compound, symmetry, system, method, remark, result, experimental value
PdFe₄Ni₂, "P1̄, No. 2", -, HSE06, -, net magnetic moment μ 2.03 μ_B/atom, -
YZrN₂, "P4/mmm, No. 123", "neutral Y vacancy, 32 atoms per supercell", r2SCAN, -, D(E) averaged from about 0.4 eV below to about 0.4 eV above E_F 0.172 states/eV per atom, -
CaAu2, Imma, "neutral Au vacancy, 24-atom cell", r2SCAN, -, D(E) averaged from about 0.4 eV below to about 0.4 eV above E_F 0.315 states/eV per atom, -
ZrCoC, "P6̄2m, No. 189", -, r²SCAN+SOC, -, D(E) averaged from about 0.2 eV below to about 0.2 eV above E_F 0.334 states/eV per atom; largest on-site spin moment 1.208 μB; largest absolute orbital contribution to an atom's magnetic moment 0.040 μB, -
ordered ZnSe₀.₅Te₀.₅, "I4̄2d, No. 122", "(110) slab, slab thickness = 14.5 Å", Stillinger-Weber (force field), -, surface energy per unit area 0.82 J m-2, -
BaAg₂SiSe₂Te₂, "Fmm2, No. 42", "(110) slab, slab thickness = 7.3 Å", PBEsol, -, valence band maximum below the vacuum level 5.03 eV, -
Ni6Si7Ge, Pm, -, PBEsol, -, cell volume per atom 12.9 Å³ per atom, -
ordered ZrPdAgIn₀.₅Al₀.₅, "P4̄m2, No. 115", "neutral antisite Al on the In sublattice, vs. pure elements, 32 atoms/cell", r²SCAN+SOC, doubtful: it includes the strain energy of another functional's geometry, defect formation enthalpy ΔH_f -0.11 eV, -
Ba₂SrTi₂O₇, "Cmmm, No. 65", -, PBEsol, -, cell volume per atom 13.7 Å³ per atom, -
Cd₃SnSe₄, "P4/mmm, No. 123", "neutral antisite Se on the Cd sublattice (site 1 of 2), vs. pure elements, 32 atoms/cell", PBEsol, -, defect formation enthalpy ΔH_f 1.64 eV, -
antiperovskite Co₃PdN, -, -, r2SCAN, -, lattice constant a 3.790 Å, "Co3PdN (Pm-3m): a = 3.806 Å (film, synchrotron X-ray diffraction)"
BaSrCuSb, F-43m, -, r2SCAN, -, lattice constant a 8.058 Å; ρ 5.208 g/cm3; average nearest-neighbor distance 3.489 Å; average nearest-neighbor distance around Cu (CN = 8) 3.489 Å, -